Task: estimate the PBEsol result for copper germanide (Cu3Ge) (P63/mmc).
Answer: atomic volume 12.3 Å3/atom

Q: What does LDA give for silver yttrium fluoride (AgYF4) (P4/mmm)?
A: The atomic volume is 13.3 Å3/atom.

When CaAuBi (F-43m) is measured, the volume is 26.80 Å³/atom (diffraction).
Task: estimate the WC result for CaAuBi intermetallic (P4/nmm).
Answer: atomic volume 26.6 Å3/atom

In experiments on unstrained TiPt8 (I4/mmm), the volume is 14.96 Å³/atom (diffraction).
Task: estimate the PET-MAD-S 1.6 (machine-learned potential) result for TiPt8 intermetallic (I4/mmm) (-2% uniaxial strain along [110]).
Answer: atomic volume 15.1 Å3/atom

Task: estimate the PBEsol result for BiNi9Sb2O3 (P-3m1).
Answer: atomic volume 12.4 Å3/atom

Task: estimate the PBEsol result for ruthenium zirconium niobium nitride (RuZrNbN2) (R3m).
Answer: atomic volume 12.2 Å3/atom

Q: What does HSE06 give for PbB2ZrO6 (R-3) (at 4 GPa)?
A: The atomic volume is 12.0 Å3/atom.

Task: estimate the r2SCAN result for La2Rh3Al intermetallic (R-3m).
Answer: atomic volume 19.2 Å3/atom

Task: estimate the r2SCAN result for CdCu2GeS3Te (Cm).
Answer: atomic volume 21.8 Å3/atom

Q: What does MS2 give for lanthanum lutetium scandium oxide (La2LuScO6) (P-6m2)?
A: The atomic volume is 19.2 Å3/atom.

When Sb (Fm-3m) is measured, the volume is 24.49 Å³/atom (diffraction).
Task: estimate the MS2 result for Sb (Fm-3m).
Answer: atomic volume 25.8 Å3/atom

Task: estimate the MS-B86bl result for CaMgSTe (Amm2).
Answer: atomic volume 27.9 Å3/atom